Within rigid-ion Morse (force field), rock-salt BaO is found to have a V/N of 20.8 Å³ per atom.

AlCuSSe in Cc, no. 9 was studied in DFT (LDA), where its V/N equals 19.3 Å³ per atom.

Within DFT (PBE), Sn<sub>2</sub>Ge<sub>2</sub>Te<sub>3</sub>Se in Cm, no. 8 is found to have a V/N of 30.3 Å³ per atom.

InSe in R3m was studied in PBE+D3(BJ), where its V/N equals 29.0 Å³ per atom.

Within RPBE, L10 NiCu in P4/mmm, no. 123 is found to have a V/N of 11.7 Å³ per atom.

Within DFT (PBEsol), InLiAg<sub>6</sub>S<sub>4</sub> in I222, no. 23 is found to have a V/N of 22.6 Å³ per atom.

W<sub>2</sub>MoTa<sub>3</sub>N<sub>6</sub> in P3, no. 143 was studied in DFT (PBEsol), where its V/N equals 11.0 Å³ per atom.

ScInAlN3 in I4mm was studied in DFT (PBE), where its V/N equals 11.2 Å³ per atom.

Within PBE+D3(BJ), BiSbTe<sub>3</sub> in R-3m, no. 166 is found to have a V/N of 32.5 Å³ per atom.

Within PET-OMAD-S (machine-learned potential), CSi<sub>3</sub> in P3m1, no. 156 is found to have a V/N of 14.5 Å³ per atom.

In experiments on CaC2 (P-1), the volume is 16.32 Å³/atom (diffraction). Within PET-OMat-S (machine-learned potential), CaC<sub>2</sub>-II is found to have a V/N of 16.2 Å³ per atom.

Within MACE-MPA-0 (machine-learned potential), Sn<sub>2</sub>Si<sub>3</sub>Ge<sub>5</sub> in C2, no. 5 is found to have a V/N of 24.3 Å³ per atom.

Within DFT (r2SCAN), MgZn3O4 in Pm is found to have a V/N of 11.9 Å³ per atom.

Experiment gives YAsO4 (I41/amd) a volume of 12.40 Å³/atom (diffraction). Within DFT (PBEsol), chernovite-(Y) (YAsO<sub>4</sub>) is found to have a V/N of 13.1 Å³ per atom.

Within DFT (PBE), Ni<sub>4</sub>GeSi<sub>3</sub> in Pm, no. 6 is found to have a V/N of 12.6 Å³ per atom.

Within DFT (r2SCAN), PbSnSi<sub>2</sub>Ge<sub>4</sub> in Cm, no. 8 is found to have a V/N of 25.3 Å³ per atom.

Within r2SCAN+D3(BJ), Pt<sub>4</sub>SSe<sub>7</sub> in Pm, no. 6 is found to have a V/N of 20.7 Å³ per atom.

WMoO<sub>6</sub> in P4mm, no. 99 was studied in DFT (PBEsol), where its V/N equals 13.9 Å³ per atom.

Within DFT (PBE), Cd<sub>4</sub>ZnSSe<sub>2</sub>Te<sub>2</sub> in Cm, no. 8 is found to have a V/N of 30.0 Å³ per atom.

V3IrO8 in P2/m was studied in PET-OMat-S (machine-learned potential) (remark: doubtful: it relaxed to a cell whose proportions differ from the given one's by over 8%), where its V/N equals 10.5 Å³ per atom.

Sn<sub>2</sub>CdMgO<sub>6</sub> in Cm, no. 8 was studied in MACE-MPA-0 (machine-learned potential), where its V/N equals 13.5 Å³ per atom.

Within DFT (PBE), Al3InAs4 in P-43m is found to have a V/N of 24.9 Å³ per atom.

Within DFT (LDA), Al3InO6 in R3 is found to have a V/N of 9.2 Å³ per atom.

Al<sub>3</sub>Ru<sub>2</sub> in I4/mmm, no. 139 was studied in DFT (PBEsol), where its V/N equals 13.5 Å³ per atom.

In experiments on PtFe3 (Pm-3m), the volume is 12.97 Å³/atom (diffraction). Within DFT (PBEsol), L12-ordered PtFe<sub>3</sub> is found to have a V/N of 12.4 Å³ per atom.

AlInYN<sub>3</sub> in P3m1, no. 156 was studied in SevenNet-0+D3(BJ) (machine-learned potential), where its V/N equals 11.8 Å³ per atom.

In experiments on Al2ZnSe4 (I-4), the volume is 23.58 Å³/atom (diffraction). Within PET-OMat-S+D3(BJ) (machine-learned potential), defect chalcopyrite Al<sub>2</sub>ZnSe<sub>4</sub> is found to have a V/N of 23.6 Å³ per atom.

Within DFT (PBEsol), NiCo<sub>2</sub>Ti<sub>3</sub>GeSi<sub>2</sub> in Pm, no. 6 is found to have a V/N of 12.8 Å³ per atom.

Within MACE-MPA-0 (machine-learned potential), SnHfGeSiO<sub>8</sub> in P-1, no. 2 is found to have a V/N of 10.7 Å³ per atom.

ZrBa<sub>2</sub>S<sub>4</sub> in I4/mmm, no. 139 was studied in PET-MAD-S 1.6 (machine-learned potential), where its V/N equals 28.0 Å³ per atom.

Within MACE-MPA-0 (machine-learned potential), CuCo<sub>5</sub> in Cm, no. 8 is found to have a V/N of 11.1 Å³ per atom.

As measured, Zr2Cu (I4/mmm) has a volume of 19.33 Å³/atom (diffraction). Within DFT (PBEsol), Zr<sub>2</sub>Cu in C2/m, no. 12 is found to have a V/N of 18.8 Å³ per atom.